Computed values

* antifluorite Rb2S (Fm-3m, #225): DFT-PBE mean atomic volume 40.3 A^3/atom; vs observed: volume = 37.31 Å³/atom (diffraction)